Calculated properties

| crystal | space group | case | method | remark | result | experiment |
|---|---|---|---|---|---|---|
| NaCl | - | slab cut parallel to the (110) plane, about 8 Å thick, with Li for the outermost Na | HSE06@PBE | - | VBM depth below vacuum 7.93 eV | - |
| InI | Cmcm | (001) surface, 7.0 Å film | DFT-PBE | doubtful: it includes the strain energy of another functional's geometry | E_surf 0.12 J/m² | - |
| InGaO3 | R-3 | - | revPBE | - | calculated minimum direct band gap 2.050 eV | InGaO3 (β-Ga2O3 type, C2/m): band gap = 3.3 eV (approximate) |
| MnP-type WP | - | (100) face, 5.7 Å film | DFT-PBEsol | - | E_surf 2.50 J/m² | - |
| monoclinic GaAlO3 | - | neutral Al on the Ga site (AlGa), 30-atom cell, from the pure elements | SevenNet-l3i5+D3(BJ) (machine-learned potential) | - | formation energy -2.92 eV | - |
| CoCu2 | P-3m1 | - | DFT-PBE | - | minimum optical phonon frequency ω_min at the Γ point (imaginary modes negative) 97.54 1/cm | - |
| NbWB2 | Amm2 | - | DFT-PBEsol | - | near-Fermi-level density of states (DOS, window half-width ≈ 0.2 eV) 0.364 states/eV per atom; ⟨v_F⟩ 6.021 10⁵ m/s | - |
| Sb2STe2 | R3m | - | DFT (LDA) | doubtful | m_e* 0.13 m_0 | - |
| LiMg2Ga | Fm-3m | Ag at the Li position (AgLi), 1 in 8 | PET-OMat-S (machine-learned potential) | - | energy of substitution 0.18 eV | - |
| Ta3Nb2C5 | R-3m | Hf substituting for Nb, 16.7% Hf | DFT-PBEsol | - | lattice parameter a 3.147 Å; c-axis lattice parameter 38.64 Å; ⟨d_NN⟩ (dopant site, 6-fold coordination) 2.251 Å; volumetric strain based on volume per atom 0.661 % | - |
| 2H-MoS2 | P63/mmc | neutral Mo interstitial, 24-atom cell | hybrid DFT (HSE06) | doubtful | total spin moment m_s of the cell 0.500 μ_B; maximum local spin moment 0.139 μ_B | - |
| TiSi | Cmmm | (010) face, 22.7 Å film | DFT-PBE | - | work function 3.60 eV | - |
| MgZnCd6S3Se5 | Cm | - | PET-OMat-S (machine-learned potential) | - | ΔE_f -0.72 eV atom⁻¹ | - |
| Ca2TiNbO6 | P4/mmm | - | RPBE | doubtful: it includes the strain energy of another functional's geometry | ΔE_f -2.88 eV atom⁻¹ | - |
| MoSeTe | P-3m1 | two-dimensional crystal, 1 layer | HSE06@PBE | doubtful | electron affinity χ 3.05 eV | - |
| Ga5AlAs6 | P1 | neutral Al on the Ga site (AlGa) (site 3 of 5), 24-atom cell, from the pure elements | PET-MAD-S 1.6 (machine-learned potential) | - | formation energy -0.33 eV | - |
| MnSe | Fm-3m | (001) face, 12.8 Å film | DFT-PBE | - | net spin moment 2.07 μB per atom | - |
| Pb6SeTe5 | P-3m1 | (10-10) face, 7.8 Å film | HSE06@PBE | - | VBM depth below vacuum 5.08 eV | - |
| Sn2Si3C2Ge3 | Cm | - | DFT-PBE | - | lattice parameter a 19.65 Å; b 3.733 Å; c-axis lattice parameter 5.432 Å; mass density 4.882 g cm⁻³; nearest-neighbor distance averaged over all atoms 2.137 Å; ∠(a, c) of the conventional cell 105.8 deg | - |
| hexagonal NiS | - | - | DFT (LDA) | doubtful: it includes the strain energy of another functional's geometry | ΔE_f -0.49 eV atom⁻¹ | formation enthalpy = -92.8 kJ/mol (NiAs type, 298 K) |
| W3MoSe4Te4 | Pm | Sb at the W position (SbW) (next to 4 Se, 2 Te and 2 W), 1 in 6 | r²SCAN+rVV10 | - | energy of substitution 2.47 eV | - |
| NaLi7O4 | P-43m | - | DFT-PBEsol | - | average high-frequency dielectric constant 2.974; polarization-averaged long-wavelength refractive index 1.724; n_e − n_o 0.000 | - |
| PbFBr | P4/nmm | - | HSE06@PBE | - | calculated max. energy gap near E_F 3.427 eV; calculated energy separation between the highest filled and lowest empty states 3.427 eV | - |
| TiPtGe | R3m | neutral O interstitial (O_i), under -0.5% of biaxial strain in the (111) plane, 24-atom cell | DFT-PBEsol | - | maximum host-atom displacement 0.490 Å | - |
| Co2GeSi | P21 | (001) face, 9.0 Å film | WC | - | work function 4.42 eV | - |
| tetragonal LaOBiS2 | - | - | HSE06@PBE | - | calculated E_g 1.27 eV | optical gap = 1.0 eV (from a Tauc plot that assumes a direct transition, at an unstated temperature, by diffuse reflectance, on a powder) |
| B20 NiSi | P213 | (001) face, 4.5 Å film | DFT (LDA) | - | work function 4.87 eV | NiSi (Pnma): work function = 4.82 eV |
| high-temperature tetragonal NbPO5 | - | neutral vacant P site (VP), 28-atom cell, from the pure elements | DFT-PBE | - | formation energy 15.53 eV | - |
| Ga3AlAs4 | Cm | (010) face, 6.1 Å film | AM05 | - | calculated E_g 0.37 eV | Ga0.75Al0.25As (alloy, F-43m): band gap = 1.81 eV (film, 300 K, direct, reflectivity) |
| BGaAlP3 | Imm2 | (010) face, 5.4 Å film | DFT (r2SCAN) | doubtful: it includes the strain energy of another functional's geometry | E_surf 1.07 J/m² | - |
| BN | - | slab cut parallel to the (10-10) plane, about 9 Å thick | WC | - | VBM depth below vacuum 6.41 eV | - |
| GaBBi2 | P3m1 | neutral vacant Ga site (VGa), 36-atom cell | DFT-PBE | - | near-Fermi-level density of states (DOS, window half-width ≈ 0.4 eV) 0.222 states/eV per atom | - |